First-principles data

Task: estimate the DFT-PBEsol result for Co5Ni3SiGe3 [P3m1] (at 8 GPa).
Answer: unit cell dimension a 3.891 Å, lattice parameter c 9.769 Å, density 9.290 g/cm3, avg. NN distance rNN 2.304 Å, shortest Si–X distance (X in the first shell) 2.251 Å and d_max from Si to its first coordination shell 2.571 Å

Q: What does DFT-PBEsol give for CoRu6Mo3 [P3m1]?
A: The unit cell dimension a is 2.709 Å, the lattice parameter c is 21.56 Å, the density is 11.55 g/cm3, the avg. NN distance rNN is 2.616 Å, the shortest Co–X distance (X in the first shell) is 2.517 Å and the d_max from Co to its first coordination shell is 2.709 Å.

Q: What does DFT-PBEsol give for Cu2AgCo2 [R-3m]?
A: The unit cell dimension a is 2.584 Å, the lattice parameter c is 31.49 Å, the density is 9.649 g/cm3, the avg. NN distance rNN is 2.476 Å, the shortest Ag–X distance (X in the first shell) is 2.584 Å and the d_max from Ag to its first coordination shell is 2.736 Å.

Task: estimate the DFT-PBEsol result for AlIn2Sb3 [Cm] (Cm order with 44% unlike pairs).
Answer: unit cell dimension a 15.00 Å, lattice parameter b 4.531 Å, lattice parameter c 12.78 Å, density 5.254 g/cm3, avg. NN distance rNN 2.731 Å and interaxial angle β in the conventional cell 115.2 °

In the lab, Mo (Im-3m) shows a = 3.147 Å (body-centred cubic) and a density of 10.2 g/cm³ (bcc, 298 K).
Task: estimate the DFT-PBEsol result for Mo [Im-3m].
Answer: unit cell dimension a 3.128 Å, density 10.41 g/cm3 and avg. NN distance rNN 2.709 Å

In the lab, AlAs (F-43m) shows a density of 3.73 g/cm³ (300 K).
Task: estimate the DFT (LDA) result for wurtzite AlAs [P63mc].
Answer: unit cell dimension a 3.982 Å, lattice parameter c 6.547 Å, density 3.764 g/cm3, avg. NN distance rNN 2.442 Å, shortest As–X distance (X in the first shell) 2.442 Å and d_max from As to its first coordination shell 2.451 Å

Q: What does PBE+D3(BJ) give for Ga3InTe2Se2 [P3m1] (-0.8% biaxial strain in the (0001) plane)?
A: The unit cell dimension a is 3.960 Å, the lattice parameter c is 16.57 Å, the density is 5.438 g/cm3, the avg. NN distance rNN is 2.574 Å, the shortest In–X distance (X in the first shell) is 2.609 Å and the d_max from In to its first coordination shell is 2.645 Å.

Measurements on WSi2 (I4/mmm) find a = 3.212, c = 7.88 Å (tetragonal) and a density of 9.86 g/cm³.
Task: estimate the DFT-PBEsol result for tetragonal tungsten disilicide [I4/mmm].
Answer: unit cell dimension a 3.202 Å, lattice parameter c 7.814 Å, density 9.950 g/cm3, avg. NN distance rNN 2.594 Å, shortest W–X distance (X in the first shell) 2.607 Å and d_max from W to its first coordination shell 2.614 Å

Q: What does DFT-PBE give for NbTaLiNaO6 [R3]?
A: The unit cell dimension a is 5.324 Å, the lattice parameter c is 15.29 Å, the density is 5.307 g/cm3, the avg. NN distance rNN is 1.976 Å, the shortest O–X distance (X in the first shell) is 1.894 Å and the d_max from O to its first coordination shell is 2.159 Å.

Q: What does DFT-PBEsol give for NbErS4 [I-4m2]?
A: The unit cell dimension a is 4.984 Å, the lattice parameter c is 10.95 Å, the density is 4.744 g/cm3 and the avg. NN distance rNN is 2.448 Å.

Task: estimate the DFT-PBE result for NbTaLi2O6 [R3] (+1.5% biaxial strain in the (0001) plane).
Answer: unit cell dimension a 5.265 Å, lattice parameter c 13.84 Å, density 5.753 g/cm3, avg. NN distance rNN 1.953 Å, shortest Nb–X distance (X in the first shell) 1.906 Å and d_max from Nb to its first coordination shell 2.128 Å

In the lab, MgTe (phase not stated) at ambient pressure shows a density of 3.86 g/cm³.
Task: estimate the DFT-PBE result for MgTe (magnesium telluride) [P63mc] (at 1.5 GPa).
Answer: unit cell dimension a 4.544 Å, lattice parameter c 14.81 Å, density 3.811 g/cm3, avg. NN distance rNN 2.780 Å, shortest Te–X distance (X in the first shell) 2.778 Å and d_max from Te to its first coordination shell 2.783 Å

Measurements on BaSi2 (Pnma) find a = 8.92, b = 6.75, c = 11.57 Å (diffraction, on the paper's own axes) and a density of 3.68 g/cm³ (orthorhombic BaSi2 type).
Task: estimate the DFT-PBEsol result for BaSi2 (barium disilicide) [Pnma].
Answer: unit cell dimension a 8.873 Å, lattice parameter b 6.652 Å, lattice parameter c 11.40 Å, density 3.820 g/cm3 and avg. NN distance rNN 2.722 Å

Task: estimate the DFT-PBE result for Fe2Rh3Ge3 [Pbam].
Answer: unit cell dimension a 5.398 Å, lattice parameter b 10.00 Å and lattice parameter c 4.062 Å

Task: estimate the rev-vdW-DF2 result for CdZnTe2 [P-3m1].
Answer: unit cell dimension a 4.459 Å, lattice parameter c 14.45 Å, density 5.779 g/cm3 and avg. NN distance rNN 2.767 Å

Task: estimate the DFT-PBEsol result for HgZnSSe [R3m] (-1% biaxial strain in the (0001) plane).
Answer: unit cell dimension a 4.028 Å, lattice parameter c 20.13 Å, density 6.639 g/cm3, avg. NN distance rNN 2.397 Å, shortest Hg–X distance (X in the first shell) 2.530 Å and d_max from Hg to its first coordination shell 2.623 Å

Task: estimate the DFT-PBE result for RbAu3S2 [C2/m].
Answer: unit cell dimension a 20.68 Å, lattice parameter b 4.456 Å, lattice parameter c 8.490 Å, density 6.881 g/cm3, avg. NN distance rNN 2.510 Å and interaxial angle β in the conventional cell 113.9 °

Task: estimate the DFT-PBEsol result for ScInO3 [R3c] (at 10 GPa).
Answer: unit cell dimension a 5.342 Å, lattice parameter c 14.05 Å, density 5.961 g/cm3, avg. NN distance rNN 2.040 Å, shortest Sc–X distance (X in the first shell) 2.027 Å and d_max from Sc to its first coordination shell 2.154 Å

Task: estimate the DFT-r2SCAN result for W3Nb3C2N4 [Cm].
Answer: unit cell dimension a 12.29 Å, lattice parameter b 2.937 Å, lattice parameter c 7.557 Å, density 12.04 g/cm3, avg. NN distance rNN 2.170 Å and interaxial angle β in the conventional cell 113.0 °

Experiment gives unstrained ZrSiTe (P4/nmm) a = 3.692, c = 9.499 Å (diffraction). Experiment gives unstrained ZrSiTe (tetragonal, P4/nmm) a density of 6.309 g/cm³ (X-ray density from lattice parameters).
Q: What does PBE+D3(BJ) give for ZrSiTe (zirconium silicon telluride) [P4/nmm] (-1% uniaxial strain along [110])?
A: The unit cell dimension a is 3.671 Å, the lattice parameter c is 9.116 Å, the density is 6.676 g/cm3, the avg. NN distance rNN is 2.750 Å, the shortest Si–X distance (X in the first shell) is 2.584 Å and the d_max from Si to its first coordination shell is 2.794 Å.

Task: estimate the DFT-PBEsol result for ordered In0.25Al0.75N [P3m1] (at 15 GPa).
Answer: unit cell dimension a 3.128 Å, lattice parameter c 10.23 Å, density 4.823 g/cm3, avg. NN distance rNN 1.872 Å, shortest N–X distance (X in the first shell) 1.831 Å and d_max from N to its first coordination shell 2.029 Å

Task: estimate the PBE+U result for Gd3Au2HgGa8 [Immm].
Answer: unit cell dimension a 4.335 Å, lattice parameter b 10.19 Å and lattice parameter c 12.73 Å

Measurements on NiV2P2O10 (P21/c) find a = 6.297, b = 7.23, c = 7.421 Å (single crystal, single-crystal X-ray diffraction, on the paper's own axes).
Task: estimate the PBE+U result for NiV2P2O10 [P21/c].
Answer: unit cell dimension a 6.428 Å, lattice parameter b 7.410 Å, lattice parameter c 7.376 Å and interaxial angle β in the conventional cell 90.10 °

Task: estimate the DFT-PBE result for W2MoSi4Ge2 [C2].
Answer: unit cell dimension a 4.684 Å, lattice parameter b 8.151 Å, lattice parameter c 6.700 Å, density 9.364 g/cm3, avg. NN distance rNN 2.587 Å and interaxial angle β in the conventional cell 90.20 °